DFT results

compound	space group	case	method	remark	highest-frequency Γ mode without LO–TO splitting [cm⁻¹]	measured
ZrRuNiIn	No. 216	-	PBEsol	without LO-TO splitting	196	-
LaScGa₂	No. 123	-1% uniaxial strain along [001]	r²SCAN	without LO-TO splitting	202	-
ordered Cs₀.₅K₀.₅CaP	No. 99	-	PBEsol	without LO-TO splitting	248	-
Sc2ZnIn	P4/mmm	+2.25% shear strain between [100] and [001]	PBEsol	without LO-TO splitting	227	-
Co₃ZnC	No. 221	-	PBEsol	without LO-TO splitting	656	-
ordered AlAs₀.₅Sb₀.₅	No. 160	-1% uniaxial strain along [11-20]	PBEsol	without LO-TO splitting	357	-
ordered CuIn₀.₅Ga₀.₅S₂	No. 82	on the lattice of Cu2InGaSe4	PBEsol	without LO-TO splitting	392	-
Ca₃SnF₂	No. 63	+0.8% biaxial strain in the (001) plane	PBEsol	without LO-TO splitting	399	-
Sr₂PdAl₂Ga	No. 187	-	PBEsol	without LO-TO splitting	313	-
Li2InGaS4	I-4	at 8 GPa	PBEsol	without LO-TO splitting	536	-
SnGe2Te3	Cm	-	rev-vdW-DF2	without LO-TO splitting	147	-
SrCaSb	No. 139	at 4 GPa	PBEsol	without LO-TO splitting	231	-
Mg₂Si	No. 225	-2% biaxial strain in the (111) plane	r²SCAN	without LO-TO splitting	313	unstrained Mg2Si (Fm-3m): highest zone-centre phonon = 267 cm⁻¹ (at 300 K)
W₅Nb₃	No. 115	-	PET-MAD-S 1.6 (machine-learned potential)	without LO-TO splitting	267	-
HgZn₂Te₃	No. 156	-	PET-OMat-S (machine-learned potential)	without LO-TO splitting	174	-
hexagonal Mg₃BN₃	-	-0.75% biaxial strain in the (0001) plane	HSE06	without LO-TO splitting	1880	-
ordered Mg₀.₂₅Cd₀.₂₅Hg₀.₅S	No. 121	-	PET-OMAD-S (machine-learned potential)	without LO-TO splitting	334	-
ZrTiAg	No. 107	+2% uniaxial strain along [100], other dimensions held	PBEsol	without LO-TO splitting	243	-
AuIn₃Sb₂Te₂	No. 115	-	r²SCAN	without LO-TO splitting	179	-
LuTaSe₄	No. 13	-3% uniaxial strain along [010], other dimensions held	PET-OMat-S (machine-learned potential)	without LO-TO splitting	264	-
YNiRh	No. 187	-	HISS	without LO-TO splitting	300	-
PtAg₃	No. 221	-	LDA	without LO-TO splitting	197	-
orthorhombic VIr	-	-1.5% uniaxial strain along [100], other dimensions held	SevenNet-l3i5 (machine-learned potential)	doubtful: it relaxed to a cell whose proportions differ from the given one's by over 8%; without LO-TO splitting	275	-
TiV₄W	No. 216	-2% biaxial strain in the (001) plane	r²SCAN	without LO-TO splitting	398	-
TlIn₃H₄Se₄	No. 1	on the lattice of TlIn3H4S4	rVV10	without LO-TO splitting	4241	-
MoP	No. 187	+3.6% shear strain between [11-20] and [0001]	LDA	without LO-TO splitting	447	unstrained MoP (P-6m2): highest zone-centre phonon = 409 cm⁻¹ (single crystal, Raman at room temperature)
Zn2SeTe	Pmc21	-	Stillinger-Weber (force field)	without LO-TO splitting	317	-
ordered In₀.₈Ga₀.₂As	No. 44	-	PBEsol	without LO-TO splitting	242	In0.8Ga0.2As (alloy, F-43m): highest zone-centre phonon = 250 cm⁻¹ (far-infrared reflectivity)
CdCuOS	No. 129	-0.75% biaxial strain in the (100) plane	HSE06	without LO-TO splitting	635	-
In5As2Sb3	Imm2	-4.5% biaxial strain in the (001) plane	PET-OMat-S (machine-learned potential)	without LO-TO splitting	208	-
K₂ScH₅	No. 123	on the lattice of K2AlH5	PBEsol	without LO-TO splitting	2116	-
HfPdZn₂	No. 123	-	HISS	without LO-TO splitting	198	-